Calculated properties

According to GGA-PBEsol, β-strontium disilicide has a polycrystalline transverse sound velocity of 3.384 km s⁻¹ and a θD^el of 397.2 K. In experiments on SrSi2 (P4332), the Debye temperature is 380 K (polycrystal, from elastic constants, quoted from Hashimoto et al.). According to PET-OMat-S (machine-learned potential), Sc2InAl2N5 in R3m (R3m order with 12% unlike pairs) has a polycrystalline transverse sound velocity of 4.862 km s⁻¹ and a θD^el of 731.7 K. At the PET-OMat-S (machine-learned potential) level, In8As5Sb3 in Pmm2 (Pmm2 order with 54% unlike pairs) shows a polycrystalline transverse sound velocity of 2.000 km s⁻¹ and a θD^el of 208.8 K. At the PET-MAD-S 1.6 (machine-learned potential) level, diamond-cubic Ge in Fd-3m shows a polycrystalline transverse sound velocity of 2.618 km s⁻¹ and a θD^el of 304.3 K. Measurements on it find a transverse speed of sound of 3.1 km/s (293 K) and a Debye temperature of 374 K. According to GGA-PBEsol, Mg5Zn2O7 (magnesium zinc oxide) in C2/m, #12 has a polycrystalline transverse sound velocity of 4.805 km s⁻¹ and a θD^el of 750.0 K. At the GGA-PBEsol level, cubic barium metastannate shows a polycrystalline transverse sound velocity of 3.658 km s⁻¹ and a θD^el of 500.5 K. In the lab, it shows a transverse speed of sound of 3814 m/s (cubic, ceramic, ultrasonic pulse-echo) and a Debye temperature of 497 K (cubic, single crystal, calorimetric). At the GGA-PBEsol level, magnesium monoxide in F-43m, #216 shows a polycrystalline transverse sound velocity of 4.062 km s⁻¹ and a θD^el of 593.4 K. Measurements on MgO (Fm-3m) find a transverse speed of sound of 6.04 km/s (isotropic average). Measurements on MgO (cubic, Fm-3m) find a Debye temperature of 950 K (single crystal). At the GFN1-xTB (tight binding) level, ZrSi5N8 in Pm, #6 shows a polycrystalline transverse sound velocity of 3.933 km s⁻¹ and a θD^el of 574.5 K. At the GGA-PBEsol level, Sc2Ag2TeSe3 in Fmm2, #42 shows a polycrystalline transverse sound velocity of 1.116 km s⁻¹ and a θD^el of 124.7 K. At the DFT-LDA level, intermetallic TiNbMo2 in C2/m, #12 shows a polycrystalline transverse sound velocity of 2.689 km s⁻¹ and a θD^el of 360.9 K. According to DFT-LDA, Al3P2As in P3m1, #156 has a polycrystalline transverse sound velocity of 3.949 km s⁻¹ and a θD^el of 475.8 K. According to r²SCAN, In3AlGa2P6 (indium aluminum gallium phosphide) in P31m, #157 has a polycrystalline transverse sound velocity of 3.156 km s⁻¹ and a θD^el of 367.6 K. At the GGA-PBE level, GaBP2 in R3m, #160 shows a polycrystalline transverse sound velocity of 4.609 km s⁻¹ and a θD^el of 599.9 K. At the SevenNet-l3i5 (machine-learned potential) level, intermetallic RhCo in Imma, #74 shows a polycrystalline transverse sound velocity of 2.830 km s⁻¹ and a θD^el of 405.4 K. At the GGA-PBEsol level, Zn2SeTe in Pmn21 shows a polycrystalline transverse sound velocity of 2.134 km s⁻¹ and a θD^el of 242.5 K. At the GGA-PBEsol level, KCNTe in Pbcm, #57 shows a polycrystalline transverse sound velocity of 1.488 km s⁻¹ and a θD^el of 169.1 K. According to GGA-PBEsol, YSc2In2N5 (yttrium scandium indium nitride) in P-1, #2 has a polycrystalline transverse sound velocity of 4.129 km s⁻¹ and a θD^el of 590.5 K. According to GGA-PBEsol, AsNbO4 in Cmmm, #65 has a polycrystalline transverse sound velocity of 3.842 km s⁻¹ and a θD^el of 559.6 K. At the r²SCAN level, B6N5As in Cm shows a polycrystalline transverse sound velocity of 8.062 km s⁻¹ and a θD^el of 1373 K. According to GGA-PBEsol, TiPdSi2 (titanium palladium silicide) in Pmmm, #47 has a polycrystalline transverse sound velocity of 2.192 km s⁻¹ and a θD^el of 308.3 K. According to GGA-PBE, Al5P3As2 in R3m, #160 has a polycrystalline transverse sound velocity of 3.919 km s⁻¹ and a θD^el of 463.5 K. At the GGA-PBEsol level, Ga4AlP5 (gallium aluminum phosphide) in R3m, #160 shows a polycrystalline transverse sound velocity of 3.689 km s⁻¹ and a θD^el of 447.9 K. According to MACE-MPA-0 (machine-learned potential), YScIn2N4 in Imma (Imma order with 62% unlike pairs) has a polycrystalline transverse sound velocity of 3.863 km s⁻¹ and a θD^el of 541.8 K. According to GGA-PBE, intermetallic LaHf2Zr in Pmm2, #25 has a polycrystalline transverse sound velocity of 1.680 km s⁻¹ and a θD^el of 189.1 K.